DFT results

Y<sub>2</sub>CoNi<sub>4</sub>Ge<sub>3</sub> (space group P-4m2) by PET-OMat-S (machine-learned potential) -> Voigt–Reuss–Hill shear modulus 40.79 GPa, Hill-averaged Young's modulus 110.3 GPa, elastic tensor component C<sub>11</sub> 171.6 GPa, elastic tensor component C<sub>12</sub> 77.99 GPa, elastic tensor component C<sub>13</sub> 115.4 GPa, elastic tensor component C<sub>33</sub> 174.7 GPa
Mn3GeN2 (space group P63/mmc) by MACE-MPA-0 (machine-learned potential) -> E<sub>f</sub> -0.21 eV per atom
Sc2Sn2O7 (space group C2/m) by LAK (remark: doubtful) -> hole effective mass m<sub>h</sub>* harmonically averaged over directions 2.477 m0
HgHfN<sub>2</sub> (space group P3m1) by PBEsol -> electron effective mass m* 0.11 m0
Nb<sub>2</sub>Mo<sub>5</sub> (space group C2/m) by PBEsol -> bulk elastic modulus 252 GPa
P (space group Pm-3m) by HSE06+D3(BJ) -> volume per atom 13.5 Å³ per atom; vs lab value: P (Cmce): volume = 19.03 Å³/atom (293 K, diffraction)
Mo<sub>2</sub>Co (space group I4/mcm) by PET-OMat-S (machine-learned potential) -> volume per atom 14.0 Å³ per atom
fcc Ar (space group Fm-3m), pressurized to 4 GPa by HSE06+D3 (remark: doubtful) -> hole effective mass m<sub>h</sub>* harmonically averaged over directions 1.628 m0
Hf4NiGa (space group P4/mcc) by HSE06 -> volume per atom 19.0 Å³ per atom
Pb2HfTiO6 (space group Fm-3m) by LDA -> volume per atom 12.7 Å³ per atom
CH6F6N3P (space group R-3m) by r2SCAN+D4 -> volume per atom 9.1 Å³ per atom; vs lab value: volume = 9.95 Å³/atom (diffraction)
Au<sub>2</sub>In<sub>2</sub>Bi (space group P3m1) by PET-OMAD-S (machine-learned potential) -> elastic tensor component C<sub>11</sub> 75.17 GPa, elastic tensor component C<sub>12</sub> 74.15 GPa, elastic tensor component C<sub>13</sub> 54.70 GPa, elastic tensor component C<sub>33</sub> 71.95 GPa, elastic tensor component C<sub>44</sub> 11.76 GPa
NaUO4 (space group R-3m) by PBEsol -> E<sub>f</sub> -2.51 eV per atom
NbRuCoTi (space group F-43m) by HSE06 (remark: not the ground state) -> D(E) averaged from about 0.2 eV below to about 0.2 eV above E<sub>F</sub> 0.275 states/eV per atom, spin polarization ratio near the Fermi energy 11.75 %, largest atomic spin magnetic moment 1.830 Bohr magnetons
Hf<sub>3</sub>Ge<sub>4</sub> (space group Cmcm) by optB88-vdW (remark: doubtful: it includes the strain energy of another functional's geometry) -> E<sub>f</sub> -0.43 eV per atom
MoFe<sub>2</sub>B<sub>4</sub> (space group Immm), under biaxial strain of +2% in the (001) plane by PBEsol -> D(E) averaged from about 0.2 eV below to about 0.2 eV above E<sub>F</sub> 0.543 states/eV per atom, spin polarization ratio near the Fermi energy -61.35 %, largest atomic spin magnetic moment 0.712 Bohr magnetons, strain energy E<sub>s</sub> 12.22 meV/atom, avg. in-plane stress (+ = tension) 11.80 GPa
Ta<sub>3</sub>VMoC<sub>5</sub> (space group Cm) by r2SCAN -> volume per atom 10.6 Å³ per atom
CdAlSbS (space group R3m) by r2SCAN -> E<sub>f</sub> -0.58 eV per atom
ordered GaSb<sub>0.25</sub>As<sub>0.75</sub> (space group P6<sub>3</sub>mc) by PBEsol+D3(BJ) (remark: doubtful: it includes the strain energy of another functional's geometry) -> E<sub>f</sub> -0.18 eV per atom
TaTe<sub>2</sub> (space group P-6m2) by HSE06+D3(BJ) -> calculated VBM–CBM gap 0.00 eV; vs lab value: TaTe2 (C2/m): band gap = 0 eV (metallic, no gap)
MnRuNi₂Al₄ (space group P4/mmm, #123) by AM05 -> D(E) averaged from about 0.2 eV below to about 0.2 eV above E<sub>F</sub> 0.552 states/eV per atom, spin polarization ratio near the Fermi energy -35.28 %, largest atomic spin magnetic moment 2.193 Bohr magnetons
InSb (space group Cmcm), +2% biaxial strain parallel to (100), zero out-of-plane strain by LAK -> D(E) averaged from about 0.4 eV below to about 0.4 eV above E<sub>F</sub> 0.378 states/eV per atom
Cs<sub>3</sub>SO<sub>4</sub>H (space group P-43m), +2% strain along the [111] axis, no transverse cell relaxation by DD-PBE0 -> calculated min. direct gap 5.828 eV
chalcopyrite CdGeAs<sub>2</sub> (space group I-42d), pressurized to 1 GPa by GW (G0W0@HSE06) -> calculated min. direct gap 0.730 eV; vs lab value: CdGeAs2 (chalcopyrite, I-42d) at ambient pressure: band gap = 0.53 eV (298 K)
ordered Ge<sub>0.8</sub>Sn<sub>0.2</sub>S<sub>0.2</sub>Te<sub>0.8</sub> (space group R-3m) by HSE06 -> calculated min. direct gap 0.220 eV
Sc<sub>2</sub>Ag<sub>2</sub>Cu<sub>2</sub>MgIn (space group P-4m2) by PET-MAD-S 1.6 (machine-learned potential) -> bulk elastic modulus 85 GPa
BeHg2Se2Te (space group P3m1) by PBEsol -> volume per atom 26.5 Å³ per atom
Rh4NiCu (space group P3m1) by r2SCAN -> magnetic moment 0.66 μB per atom
η-W<sub>6</sub>Co<sub>6</sub>C by PBE -> magnetic moment 0.12 μB per atom
chalcopyrite CuGaSe2 (space group I-42d), +3.6% shear strain between [110] and [001] by HSE06 -> calculated VBM–CBM gap 1.33 eV; vs lab value: unstrained CuGaSe2 (I-42d): band gap = 1.6 eV
ordered BaPd<sub>2</sub>As<sub>1.5</sub>Sb<sub>0.5</sub> (space group P-4m2) by WC -> D(E) averaged from about 0.2 eV below to about 0.2 eV above E<sub>F</sub> 0.574 states/eV per atom
MgLaYAl (space group P4<sub>2</sub>/mmc) by MACE-MPA-0 (machine-learned potential) -> volume per atom 27.1 Å³ per atom